First-principles data

α-Sn (space group Fd-3m), +1.6% uniaxial strain along [001] / GFN1-xTB (tight binding) / volume 35 Å³ per atom; vs experiment: unstrained Sn (Fd-3m): volume 34.19 Å³/atom (diffraction)
Ti2VCN2 (space group C2/m, no. 12), (100)-plane biaxial strain: -1% / PW91 / density of states within about 0.4 eV of the Fermi level 0.432 states/eV per atom
2H-Si0.5Ge0.5 / PW91 / lowest optical phonon at the zone centre (negative if imaginary) 70.71 cm⁻¹
ordered ZnS0.6Se0.4 (space group R3m, no. 160) / DFT (PBEsol) / electron effective mass 0.14 electron masses
WS3 (space group P6/mmm, no. 191) / DFT (PBE) / lattice constant a 9.104 Å / lattice constant c 4.679 Å / density 4.154 g/cm³ / mean distance to the nearest neighbour 2.345 Å / shortest distance from W to another atom 2.339 Å
Ti2Ag (space group I4/mmm) / CHGNet 0.3.0 (machine-learned potential) (remark: doubtful: it relaxed to a cell whose proportions differ from the given one's by over 8%) / lowest optical phonon at the zone centre (negative if imaginary) 81.78 cm⁻¹
Y3Sc2InN6 (space group P2/m, no. 10), uniaxially strained by -1.5% along [100] / DFT (PBEsol) / hole mass (harmonic mean over directions) 0.457 m_e / energy relative to the unstrained cell 2.773 meV/atom / uniaxial stress, positive in tension -4.448 GPa
Cd3HgS2Se2 (space group Cm) / DFT (r2SCAN) / electron effective mass 0.08 electron masses
ordered W0.25Mo0.75S2 (space group P63/mmc, no. 194) / DFT (LDA) (remark: doubtful: it includes the strain energy of another functional's geometry) / energy relative to the Pmm2 order -0.509 meV/atom
ScBN2 (space group P-6m2, no. 187) / PET-OMat-S (machine-learned potential) (remark: doubtful: the cell is unstable against strain in DFT) / elastic constant C11 -5077 GPa / elastic constant C12 5518 GPa / elastic constant C13 105.2 GPa / elastic constant C33 241.7 GPa / elastic constant C44 102.2 GPa
Ba2CoS2Br2 (space group I4/mmm, no. 139), opposite spins on successive (101) layers / DFT (PBE) (remark: doubtful) / magnetic moment 0.0 μB per atom
ordered CuCl0.25I0.75 (space group Cm, no. 8) / PET-MAD-S 1.6 (machine-learned potential) / volume 25 Å³ per atom
Nb2Mo3 (space group I4/mmm) / PET-MAD-S 1.6 (machine-learned potential) / formation energy 0.0 eV per atom
t-HfO2 / revPBE (remark: doubtful: it includes the strain energy of another functional's geometry) / energy relative to the P21/c structure 56.83 meV/atom
MnNbP2 (space group P-3m1), at 3 GPa / AM05 / theoretical band gap 0.0 eV
MoReS3Se (space group Pmm2, no. 25), (010)-plane biaxial strain: -0.8% / optB88-vdW / density of states within about 0.4 eV of the Fermi level 0.424 states/eV per atom